DFT results

compound & space group & case & method & remark & result & experiment \\
\hline
NaBiS2 & R-3m & - & hybrid DFT (HSE06) & - & calculated E$_g$ (direct) 2.400 eV & NaBiS2 (alloy, Fm-3m): band gap 1.4 eV (nanostructure, optical absorption) \\
HgTe & F-43m & +1.5% biaxial strain in the (110) plane, other dimensions held & Stillinger-Weber (force field) & - & energy relative to the unstrained structure 4.402 meV per atom; average in-plane normal stress (+ tensile, − compressive) 1.359 GPa & - \\
Ba2YZrO6 & C2/m & +1.2% biaxial strain in the (001) plane & DFT-PBEsol & - & frequency of the lowest Γ-point optical mode (negative values denote imaginary frequencies) 43.28 cm⁻¹ & - \\
rhombohedral ordered SnS$_{0.5}$Se$_{0.5}$Te & R3m & - & rVV10 & - & ρ 5.756 g cm⁻³; mean distance to the closest neighbouring atom 2.939 angstrom; length of lattice vector a 4.083 angstrom; lattice constant c 36.18 angstrom; average Sn-site bond length (first coordination sphere) 2.927 angstrom & - \\
monoclinic MoGeO$_2$ & C2/m & -1% biaxial strain in the (010) plane & hybrid DFT (HSE06) & - & frequency of the lowest Γ-point optical mode (negative values denote imaginary frequencies) 80.28 cm⁻¹ & - \\
rhombohedral Ca$_3$N$_2$ (calcium nitride) & R-3c & - & DFT (r2SCAN) & without LO-TO splitting & top zone-centre optical mode 442 cm⁻¹ & - \\
rhombohedral intermetallic W$_2$NiAl$_3$ & R-3m & - & hybrid DFT (HSE06) & - & incompressibility 212 GPa & - \\
triclinic Ba$_3$SrHf$_2$Se$_4$S$_4$ & P1 & - & ωB97X & - & calculated VBM–CBM gap 8.1 eV & - \\